XA-type Fe2CoSi: calculated and measured properties

Net moment: calculated: vdW-DF3-opt2 1.225 μB/atom; BLYP 1.245 μB/atom; r2SCAN+rVV10 1.3 μB/atom; vdW-DF-cx 1.225 μB/atom; revTPSS 1.244 μB/atom; GAM 1.463 μB/atom; r²SCAN 1.312 μB/atom; BEEF-vdW 1.246 μB/atom; HSE 1.525 μB/atom; AM05 1.205 μB/atom; GGA-PBE 1.24 μB/atom; optB88-vdW 1.233 μB/atom; LDA 1.183 μB/atom; GGA-PBEsol 1.217 μB/atom | experiment: 1.248 μB (saturation moment per atom, inverse Heusler Xa (Hg2CuTi type)); 1.22 μB (saturation moment per atom, polycrystal, 5 K, SQUID magnetometry at 5 T)
Lattice constant a: calculated: r²SCAN 5.566 Å; RPBE 5.647 Å; r2SCAN+rVV10 5.551 Å; r2SCAN+D3 5.54 Å; HSE06+D3 5.546 Å; rVV10 5.625 Å; HSE 5.718 Å; GGA-PBE 5.603 Å; PBE0 5.712 Å; r2SCANh 5.579 Å; LDA 5.475 Å; BEEF-vdW 5.622 Å; GGA-PBEsol 5.533 Å; revPBE 5.635 Å | experiment: 5.64 Å (polycrystal, 295 K, powder X-ray diffraction)